Compound; Symmetry; experimental value; Method; Calculated VBM–CBM gap [eV]
Hg3S2F2; I213; -; HSE06+D3; 3.24
KCuHfS3; Cmcm; optical gap = 1.7 eV (roughly, at an unstated temperature, by diffuse reflectance, on a powder); an optimally tuned hybrid with spin-orbit coupling; 1.85
tetragonal InTl₃Te₄; I4̄2m; -; HSE06 hybrid DFT; 0.57
rhombohedral IrTlO₃; R3̄; -; HSE06 hybrid DFT; 0.00
ScNiAl4; Cmcm; -; r2SCAN meta-GGA; 0.00
trigonal ordered Zr₀.₅Ti₀.₅Fe₂; P3̄m1; -; r2SCAN meta-GGA; 0.00
tetragonal AlTl₄CsS₄; I4̄; -; an optimally tuned hybrid with spin-orbit coupling; 2.65
orthorhombic Pb₄SeBr₆; Imm2; optical gap = 1.6 eV (single crystal, 298 K, approximate value, reflectance); HSE06 hybrid DFT; 2.73
rhombohedral LuTlF₆; R3̄; -; HSE06 hybrid DFT; 5.79
trigonal KSbF₆; P3̄1c; -; r2SCAN meta-GGA; 6.47
orthorhombic HgCuSbSe₂S; Cmc2₁; -; HSE06 hybrid DFT; 1.23
triclinic NaH₃S₂O₈; P1; -; r2SCAN+rVV10; 6.54
elpasolite LuNaCs₂Br₆; -; -; G0W0 with spin-orbit coupling; 7.12
Re2TeSe3; P-1; -; HSE06 hybrid DFT; 1.51
orthorhombic Ca₂SrCl₆; Immm; -; HSE06 hybrid DFT; 6.43
NaF; Pm-3m; NaF (Fm-3m): band gap = 11.5 eV (approximate); HSE06 hybrid DFT; 8.45